Computed values

Ra$_{3}$TiTa$_{4}$O$_{15}$ (space group Pc), (010)-oriented surface
functional: r2SCAN
surface energy: 1.26 J/m²

rhombohedral bismuth telluride (space group R-3m)
functional: HSE06
theoretical band gap: 1.14 eV
experiment: band gap = 0.15 eV (rhombohedral tetradymite, spectroscopy)

defect chalcopyrite CdIn2Se4 (space group I-4)
functional: a model fitted to full electron-phonon transport (PBEsol, on bands fitted to HSE06's, with spin-orbit coupling)
best power factor with holes, as a mean over directions, by a model fitted to full matrix elements: 6.0 μW/(cm K²)

Be$_{2}$Ge$_{2}$SbP$_{3}$ (space group C2)
functional: r²SCAN+rVV10
density: 4.11 g/cm³
energy above competing phases: 59 meV/atom
cohesive energy: 3.87 eV/atom

NaReO$_{4}$ (sodium perrhenate) (space group I4$_{1}$/a)
functional: r²SCAN+rVV10
largest acousto-optic figure of merit for longitudinal sound: 15.54 10⁻¹⁵ s³/kg
largest Brillouin figure n⁷p²/ρv: 291 10⁻⁹ m² s/kg
change of the mean refractive index with pressure: 19.93 10⁻³ per GPa
largest stress-optic coefficient: 8.29 per TPa

ZrWMo (space group Imma)
functional: r2SCAN
net moment: 0.00 μB per atom

Ti$_{2}$WGe$_{2}$ (space group P4/mbm)
functional: r2SCAN
bulk modulus: 177 GPa

Co$_{2}$GeAs (space group P2$_{1}$/c), (10-1)-oriented surface, no spin
functional: r2SCAN
surface energy: 1.72 J/m²